Calculated properties

Y$_2$RhPt$_5$ in Pbam, orthorhombic, neutral H at an interstitial site ($\mathrm{H_{i}}$), 32-atom cell, chemical potentials of the pure elements | DFT (r2SCAN) | defect formation energy: -0.2 eV
CoCuCrS$_4$ in P222, orthorhombic | vdW-DF-C09 | total magnetic moment per atom: 0.2 μ_B/atom
ScZnIn$_2$ in Cmcm, orthorhombic, (001)-oriented surface, film thickness 7.4 Å | r2SCAN+rVV10 | work function: 4.0 eV
MgRh4Zn2Ge in P4/mmm, neutral Ge vacancy, 32-atom cell, from the pure elements | r2SCAN+D3(BJ) | defect formation energy: 4.2 eV
clinopyroxene magnesium metagermanate in C2/c, monoclinic, substitutional S on the O site (SO) (site 2 of 3), 1 of 24 replaced | DFT (PBEsol) | calculated largest spacing between adjacent energy levels near the Fermi level: 1.981 eV | calculated E$_{gap}$ (HOMO-LUMO): 1.981 eV [measured: undoped MgGeO3 (Pbca): optical gap 5.68 eV (polycrystal, 295 K, diffuse reflectance)]
SrNb2O6 in Pbam | SevenNet-0 (machine-learned potential) | formation energy: -2.8 eV atom⁻¹
Fe$_8$Ga in I4/mmm, tetragonal, neutral Fe vacancy (VFe) (8-fold site), 27-atom host supercell, Ga-rich regime | DFT (PBEsol) | defect formation energy: 2.4 eV
TaSi$_2$C$_3$ in Cmc2$_1$, orthorhombic, (010)-oriented surface, film thickness 8.5 Å | HSE12s (remark: doubtful: it includes the strain energy of another functional's geometry) | surface energy γ: 2.4 J/m^2
NaBeAs in P63/mmc, Pb substituting for Na, 1 in 8 | rev-vdW-DF2 (remark: doubtful) | net magnetic moment of the simulation cell (spin only): 0.367 μB | maximum local spin moment: 0.036 μB
Sb$_2$AsS$_2$ in C2/m, monoclinic, substitutional Pb on the As site (PbAs), 1 of 6 replaced | r2SCAN+rVV10 (remark: doubtful: it includes the strain energy of another functional's geometry) | substitutional energy: 0.9 eV
Hf$_3$ZrTiSe$_{10}$ in Cm, monoclinic, 2D form, number of layers: 1 | DFT-LDA | electron affinity (EA): 5.5 eV
SrTa$_3$O$_6$ in R3m, rhombohedral, neutral Sr vacancy (VSr), 50-atom simulation cell | BLYP | density of states within about 0.4 eV of the Fermi energy: 0.416 states/eV per atom
Sc$_2$PtSn in P4/mmm, tetragonal, (110)-oriented surface, film thickness 6.9 Å | vdW-DF | work function: 3.4 eV
Hf$_5$Co$_2$Pt in Fmmm, orthorhombic, substitutional Au on the Pt site (AuPt), 1 of 4 replaced | DFT (r2SCAN) | lattice parameter along the a axis: 9.067 Å | b: 9.756 Å | lattice constant c: 13.06 Å | average nearest-neighbor distance at the 10-coordinate dopant site: 2.965 Å | ΔV/V (per-atom volumes): 0.471 %
NaPoSe$_2$ in I4$_1$/amd, tetragonal | DFT (PBEsol) | bulk modulus B: 42 GPa
Y2Pd3ZnSi4 in P-4m2, Co substituting for Pd (4-fold site), 1 in 12 | hybrid DFT (HSE06) | substitutional energy: 1.8 eV